Calculated properties

[mBEEF] TiCoAl5 [P4/mmm]: cell volume per atom = 14.9 Å^3/atom
[PET-OMAD-S (machine-learned potential)] NiTi [P2_1/m], +2% uniaxial strain along [100], other dimensions held: total energy per atom referenced to zero strain = 2.855 meV/atom, longitudinal stress in uniaxial tension (+) or compression (−) = 3.213 GPa
[PBEsol+SOC] ordered Sn0.25Si0.25Ge0.5 [Pm], +2% uniaxial strain along [010]: average DOS within approximately ±0.2 eV of the Fermi level = 0.047 states/eV per atom
[AM05] zinc-blende CoN: cell volume per atom = 9.2 Å^3/atom
[optB88-vdW] Ru2Ga3 [I4/mmm]: cell volume per atom = 14.5 Å^3/atom
[r²SCAN+D3(BJ)] MgTl2Te4 [R-3m] (remark: without LO-TO splitting): highest Γ-point phonon frequency = 221 cm^-1
[PET-MAD-S 1.6 (machine-learned potential)] LiIrS2 [R-3m]: cell volume per atom = 15.9 Å^3/atom
[rev-vdW-DF2] Ti2AgB2 [Cmmm]: theoretical energy gap = 0.00 eV
[LDA] fluorite-type CoSi2 [Fm-3m], -1% biaxial strain in the (001) plane: average DOS within approximately ±0.2 eV of the Fermi level = 0.336 states/eV per atom, Fermi velocity averaged over the Fermi surface = 7.567 10⁵ m/s, total energy per atom referenced to zero strain = 1.897 meV/atom, half-trace of the in-plane stress tensor (compression negative) = -2.473 GPa
[PBEsol] OsGaAl [I4mm]: cell volume per atom = 13.8 Å^3/atom
[PET-OMat-S (machine-learned potential)] In4Ga3P3As4 [R3m]: C44 = 27.62 GPa, Poisson's ratio νH in the Hill approximation = 0.269, hardness (Vickers, empirical estimate) = 4.633 GPa, aggregate compressional wave velocity VP = 4.460 km s⁻¹, polycrystalline transverse sound velocity = 2.508 km s⁻¹, Debye temperature from elastic constants = 281.2 K
[PBEsol] chalcopyrite ZnGeAs2: cell volume per atom = 22.4 Å^3/atom; vs experiment: volume 22.40 Å³/atom (diffraction)
[PBEsol] Ca2Cu3Si [R-3m]: average DOS within approximately ±0.2 eV of the Fermi level = 0.440 states/eV per atom, modulus of rigidity (Hill average) = 41.72 GPa, Hill Young's modulus EH = 106.7 GPa, C11 = 141.0 GPa, C12 = 50.05 GPa, C13 = 50.99 GPa
[MACE-MPA-0 (machine-learned potential)] LaAg2Al2 [I4/mmm]: cell volume per atom = 21.9 Å^3/atom
[HSE12] SnHfO3 [R3m]: theoretical energy gap = 4.04 eV
[HSE06] BiO2 [C2/c], -0.8% uniaxial strain along [100] (remark: doubtful: this method may have relaxed the cell to another structure than the given one): theoretical direct band gap = 2.694 eV; vs experiment: unstrained BiO2 (monoclinic, C2/c): optical gap 2.0 eV (powder, UV-Vis diffuse reflectance)